DFT results

At the DFT-LDA level, orthorhombic germanium monosulfide shows a computed min. direct gap of 1.018 eV. Measurements on it find a smallest direct gap of 1.59 eV (single crystal, 295 K, photoreflectance).